{"compound": "GaAl5N6", "space_group": "P3m1", "system": "neutral N vacancy (site 1 of 6), 48-atom cell", "method": "rSCAN", "remark": "doubtful: the moment doesn't fit the electron count, so bands are partly filled on this k-mesh", "M_tot per cell [μ_B]": 0.625, "highest spin moment of any atom [μ_B]": 0.029}
{"compound": "MnO2", "space_group": "#102", "measured": "MnO2 (P42/mnm): ordered moment 2.34 μB (for Mn)", "method": "PBE", "highest spin moment of any atom [μ_B]": 2.511}
{"compound": "HfSi2", "space_group": "Fddd", "system": "Ta substituting for Hf, 1 in 12", "method": "PBE", "ΔE_sub [eV]": 0.12}
{"compound": "CdF2", "space_group": "#139", "system": "O-on-F substitution, under -1.2% of biaxial strain in the (001) plane, 4.17% O", "measured": "undoped CdF2 (cubic fluorite, Fm-3m): band gap 8.0 eV", "method": "HSE06@PBE", "remark": "doubtful", "calculated largest gap near EF [eV]": 2.533}
{"compound": "Cd4LaNaP4", "space_group": "#10", "method": "PET-MAD-S 1.6 (machine-learned potential)", "ΔHf [eV atom⁻¹]": -0.64}
{"compound": "Zn5S3Se2", "space_group": "Cm", "method": "revPBE+D3(BJ)", "remark": "doubtful: it includes the strain energy of another functional's geometry", "ΔHf [eV atom⁻¹]": -0.79}
{"compound": "ScInN2", "space_group": "P4/mmm", "system": "Co substituting for In, 1 in 8", "method": "PBE", "remark": "doubtful: it includes the strain energy of another functional's geometry", "ΔE_sub [eV]": 0.70}
{"compound": "VYO4", "space_group": "#141", "system": "(110) surface plane, 5.0 Å film", "method": "LDA+U", "electron affinity (EA) [eV]": 4.40}
{"compound": "cubic Ag2O", "system": "(111) surface plane, 5.6 Å film", "method": "PBE", "VBM depth below vacuum [eV]": 5.41}
{"compound": "Eu4Se3S", "space_group": "#221", "method": "PBEsol", "atomic volume [A^3/atom]": 25.7}
{"compound": "InGaSSe", "space_group": "R3m", "method": "HSE06@PBE", "calculated largest gap near EF [eV]": 1.207, "calculated gap between the highest occupied and lowest unoccupied levels [eV]": 1.207}
{"compound": "Mo4S3Se4Te", "space_group": "Pm", "method": "GFN1-xTB (tight binding)", "calculated largest gap near EF [eV]": 1.183, "calculated gap between the highest occupied and lowest unoccupied levels [eV]": 1.183}